Formula  Space group  Theory  Remark  Result  experiment
CaPo  Fm-3m  r2SCAN+rVV10  -  theoretical density 6.02 g/cm^3; decomposition energy (negative if stable) -429 meV atom⁻¹; atomization energy per atom 3.96 eV/atom  density 6.04 g/cm³ (halite type)
In₄S₃  C2/m  r2SCAN meta-GGA  -  decomposition energy (negative if stable) 44 meV atom⁻¹  -
AuInSiTe₄  I4̄  HSE06 hybrid DFT  -  calculated smallest valence-to-conduction band separation at the same k-point 1.54 eV  -
(001) GaNb₃S₆ surface  Cm  r2SCAN meta-GGA  perhaps lowered by a distortion  surface energy per unit area 0.14 J/m²  -
ZnS  P4₂/mnm  G0W0 from r2SCAN (with r2SCAN's spin-orbit coupling added)  -  calculated min. direct gap (G0W0, incl. SOC) 3.82 eV; calculated energy difference between the lowest direct and fundamental quasiparticle gaps (G₀W₀ including spin–orbit coupling) 0.00 eV  -
Zr8Tc  R32  r2SCAN meta-GGA  -  calculated energy band gap 0.00 eV  -
MgAl4  P-3m1  r2SCAN+rVV10  -  theoretical density 2.58 g/cm^3; decomposition energy (negative if stable) 59 meV atom⁻¹; atomization energy per atom 3.30 eV/atom; electronic DOS g(EF) 0.35 per eV per atom  -
WSeS  P3̄m1  HSE06 hybrid DFT  -  calculated smallest valence-to-conduction band separation at the same k-point 1.21 eV  WSeS (alloy, P63/mmc): optical gap 1.77 eV (1 layer, micro-photoluminescence peak)